| Formula | Symmetry | System | Theory | Remark | Calculated least direct gap [eV] | observed |
|---|---|---|---|---|---|---|
| bixbyite Y2O3 | - | based on the r2SCAN crystal structure | HSE06 hybrid DFT | - | 5.68 | band gap = 5.6 eV (approximate) |
| Bi2CdS4 | C2/m | structure relaxed with r2SCAN+rVV10 | r2SCANh | - | 2.26 | - |
| NaYTe4O10 | P42/nbc | - | HSEsol | - | 4.54 | - |
| phenacite-type Zn2GeO4 | - | based on the r2SCAN crystal structure | G₀W₀@HSE06 | - | 5.45 | band gap = 4.68 eV |
| Na2B8O13 | P21/c | - | vdW-DF2 | - | 5.25 | - |
| Na2In2SiS6 | Cc | based on the r2SCAN crystal structure | HSE06 hybrid DFT | - | 3.46 | band gap = 3.27 eV (monoclinic) |
| In2Te3 | Imm2 | - | r2SCANh | - | 1.13 | In2Te3 (F-43m): smallest direct gap = 1.14 eV (298 K) |
| Na2Ta4O11 | R-3c | on the r2SCAN structure | G₀W₀@r2SCAN | - | 5.51 | smallest direct gap = 4.5 eV (powder, UV-vis diffuse reflectance) |
| B1 FeO | - | based on the r²SCAN + U crystal structure | r2SCANh | - | 2.01 | - |
| AlCl3 | C2/m | - | HSE06 hybrid DFT | - | 7.02 | - |
| Ba2GdInTe5 | Cmc21 | on the r2SCAN+rVV10 structure | HSE06 hybrid DFT | - | 1.39 | - |
| IrS2 | Pnma | based on the r2SCAN crystal structure | DD-r2SCANH with spin-orbit coupling | - | 1.04 | optical gap = 0.9 eV (300 K, direct) |
| CdSb-type ZnAs | - | - | PBE0 | - | 1.93 | - |
| CsSbS2 | P21/c | - | HSE06, corrected for spin-orbit coupling | - | 2.75 | - |
| hexagonal Pr2O3 | - | based on the r2SCAN crystal structure | DD-RSH-CAM | 4f levels left out | 6.67 | - |
| CsGeB3O7 | Pna21 | - | optB86b-vdW | - | 4.72 | band gap = 5.76 eV |